At the r²SCAN level, CdHgS2 [P3m1] shows a calculated E_g^dir of 0.614 eV.
At the MACE-MPA-0+D3(BJ) (machine-learned potential) level, ZrNI [R-3m] (-1.5% biaxial strain in the (0001) plane, other dimensions held) shows a strain energy per atom of 7.344 meV/atom and a mean biaxial stress (tension positive) of -3.904 GPa.
According to r²SCAN, NbSb2 [C2/m] (-1.2% biaxial strain in the (010) plane) has a longest Sb bond length in the first coordination shell of 3.037 angstrom and a strain along the (010) plane normal of 0.917 %.
At the GGA-PBEsol level, delafossite copper aluminum oxide [R-3m] shows a conduction-band effective mass of 0.68 m_0.
According to GGA-PBEsol, tricobalt tetrasulfide (Co3S4) [Fd-3m] (+0.75% (001) biaxial strain) has a V/N of 13.8 Å³/atom. In experiments on unstrained Co3S4 (Fd-3m), the volume is 14.84 Å³/atom (diffraction).
At the GGA-PBE level, W2MoSi6 [C222] (+3% (001) biaxial strain) shows an a-axis lattice constant of 4.751 angstrom, a b-axis lattice constant of 8.238 angstrom, a cell length c of 6.511 angstrom, a crystal density of 8.238 g/cm3, a nearest-neighbor distance averaged over all atoms of 2.558 angstrom and a minimum first-shell distance around W of 2.576 angstrom.
At the r²SCAN level, Ag3AsSe3 [R3c] (under 4.5 GPa pressure) shows an a-axis lattice constant of 11.16 angstrom, a cell length c of 8.279 angstrom, a crystal density of 7.088 g/cm3, a nearest-neighbor distance averaged over all atoms of 2.473 angstrom, a minimum first-shell distance around Ag of 2.541 angstrom and a longest Ag bond length in the first coordination shell of 2.803 angstrom. When Ag3AsSe3 (R3c) at ambient pressure is measured, a = 11.299, c = 8.759 Å (diffraction).
According to GGA-PBEsol, corundum-type indium oxide (remark: doubtful) has a direction-averaged hole mass m_h (harmonic mean) of 3.353 m_0.
According to PBE+U, CdZn3Ni8O16 [P-4m2] has a maximum spin magnetic moment on a single atom of 1.500 Bohr magnetons.
According to GGA-PBE, HfTi3NbN5 [R3m] (+0.5% (0001) biaxial strain) has a V/N of 10.3 Å³/atom.
According to GGA-PBE, ZrTaSiGe [Pmn21] has a heat of formation of -0.35 eV/atom.
According to rev-vdW-DF2, Re4S3Se3Te2 [P3m1] (on the lattice of W4S3Se3Te2) has a nearest-neighbor distance averaged over all atoms of 2.510 angstrom and an average distance from the Re site to its 6 nearest neighbors of 2.540 angstrom.
According to GGA-PBE, RuAl [P-6m2] has a D(E) averaged from about 0.2 eV below to about 0.2 eV above E_F of 0.524 states/eV per atom and an average v_F of 6.195 10⁵ m/s.
According to EAM (force field), nickel monoaluminide (NiAl) [C2/m] (-2% (010) biaxial strain) has a strain energy per atom of 9.546 meV/atom and a mean biaxial stress (tension positive) of -6.282 GPa.
At the GGA-PBEsol level, NaAlSi [P4/nmm] (+2.25% biaxial strain in the (001) plane) shows a lowest ω_opt(Γ) (< 0 if imaginary) of 106.2 cm^-1.
At the GGA-PBE level, YGaN2 [P3m1] shows a V/N of 15.1 Å³/atom.
At the PET-OMat-S (machine-learned potential) level, L11 NiCu (under uniaxial strain of +1.5% in the [0001] direction) shows a strain energy per atom of 2.115 meV/atom and an axial stress under uniaxial loading (tensile positive) of 4.040 GPa.
According to r²SCAN, B3 magnesium selenide (remark: without LO-TO splitting) has a highest Γ-point phonon frequency of 274 cm^-1.
At the LDA level, AlBN2 [P-6m2] shows a V/N of 10.8 Å³/atom.
According to GGA-PBE, Co3Cu2 [P3m1] (-1% (0001) biaxial strain) has a V/N of 11.1 Å³/atom.
According to GGA-PBEsol, Na2CoAlO4 [C2/m] (under uniaxial strain of -1.6% in the [001] direction) has an a-axis lattice constant of 10.64 angstrom, a b-axis lattice constant of 2.889 angstrom, a cell length c of 4.884 angstrom, a crystal density of 4.380 g/cm3, a nearest-neighbor distance averaged over all atoms of 2.012 angstrom and a minimum first-shell distance around Co of 1.931 angstrom.
According to GGA-PBEsol, Mg3Al2N4 [C2/c] (under uniaxial strain of +2.4% in the [100] direction) (remark: doubtful) has a direction-averaged hole mass m_h (harmonic mean) of 0.770 m_0.
According to PBE+D3(BJ), Zn4S3O [Cm] has a direction-averaged hole mass m_h (harmonic mean) of 0.394 m_0.
According to GGA-PBEsol, L21 YbAu2In (+1.5% (111) biaxial strain) (remark: doubtful) has a D(E) averaged from about 0.2 eV below to about 0.2 eV above E_F of 0.375 states/eV per atom and an average v_F of 9.858 10⁵ m/s.